Simulation summary

GGA-PBEsol run on AgYLaCa(110) [P4mm], 7.7 Å film finished: calculated bandgap energy = 0.00 eV
HSE06 hybrid DFT run on Zr₃HfO [Pm3̄m] finished: calculated bandgap energy = 0.00 eV
HSEsol run on Cs2SrMgBi2 [P-4m2] finished: calculated bandgap energy = 1.02 eV
HSE06 hybrid DFT run on Cs2Bi2O5 [P1] finished: calculated bandgap energy = 2.31 eV
HSEsol run on Hg₃STe₂(010) [Imm2], 20.1 Å film finished: calculated bandgap energy = 0.43 eV
r2SCAN-L run on AlPd₂(100) [I4/mmm], 13.2 Å film finished: calculated bandgap energy = 0.00 eV
GGA-PBEsol run on V5Mn6Ge [Cmmm], (010) surface, 12.0 Å film (remark: doubtful) finished: calculated bandgap energy = 0.00 eV
HSE06 hybrid DFT run on alpha-platinic oxide [P3̄m1] finished: calculated bandgap energy = 2.89 eV [expt.: PtO2 (P-3m1): band gap 1.3 eV (film, optical)]
HISS run on Zn₁₃Ni(110) [C2/m], 12.0 Å film finished: calculated bandgap energy = 0.00 eV
r2SCAN meta-GGA run on Ir₂CaO₆ [P3̄1m] finished: calculated bandgap energy = 0.00 eV
HSE03 run on Sc6As2SeS3 [C2] finished: calculated bandgap energy = 0.00 eV
DFT-LDA run on Zn₃Ti₂Hf [P4/mmm] finished: calculated bandgap energy = 0.00 eV
HISS run on Ta3Al2C [P4132], (001) surface, 3.5 Å film finished: calculated bandgap energy = 0.00 eV
GGA-PBEsol run on MgLa2IrO6 [P21/c] finished: calculated bandgap energy = 0.00 eV
HISS run on AlZnMg₃ [C2/m] finished: calculated bandgap energy = 0.00 eV
r2SCAN meta-GGA run on TaTiB₃(001) [Cmcm], 10.7 Å film finished: calculated bandgap energy = 0.00 eV
HISS run on V5Mo [C2/m], (110) surface, 11.0 Å film finished: calculated bandgap energy = 0.00 eV
HSE06 hybrid DFT run on WTe₃O₁₂ [R3̄] finished: calculated bandgap energy = 3.28 eV
r2SCAN meta-GGA run on SrCuGe [P-6m2], (11-20) surface, 8.3 Å film finished: calculated bandgap energy = 0.00 eV
HSE06 hybrid DFT run on sodium nickel dioxide [Pmmn] finished: calculated bandgap energy = 0.00 eV
r2SCAN meta-GGA run on GaPdMg(010) [Pnma], 6.3 Å film finished: calculated bandgap energy = 0.00 eV
HSE06 hybrid DFT run on In2S [P31m], (10-10) surface, 17.1 Å film finished: calculated bandgap energy = 0.31 eV
HSE06 hybrid DFT run on AlNiPdHf(112̄0) [P3̄m1], 10.4 Å film finished: calculated bandgap energy = 0.00 eV
DFT-LDA run on BaCuGe3, (100) film, about 9 Å thick (on the ordered crystal's own axes), with Au for the outermost Cu finished: calculated bandgap energy = 0.00 eV
PBEsol+DMFT run on Nb5Mo4Co [P4/mmm], (110) surface, 4.5 Å film finished: calculated bandgap energy = 0.00 eV
vdW-DF-C09 run on Zn₂Ba₃P₄ [C2/m] finished: calculated bandgap energy = 0.00 eV
HISS run on SnFr₂I₄ [I4/mmm] finished: calculated bandgap energy = 1.69 eV
BEEF-vdW run on Gd3Pd3CdSn2 [Amm2] finished: calculated bandgap energy = 0.00 eV
optB88-vdW run on Ga₇AlCa₂ [C222] finished: calculated bandgap energy = 0.00 eV
HSE06 hybrid DFT run on SrCaTi2O6 [I-42m] finished: calculated bandgap energy = 3.60 eV
HSE06 hybrid DFT run on CoTi2S4 [C2/m], (010) surface, 6.6 Å film finished: calculated bandgap energy = 0.00 eV
DFT-LDA run on Li₂RbAsCl₆ [R3̄] finished: calculated bandgap energy = 3.48 eV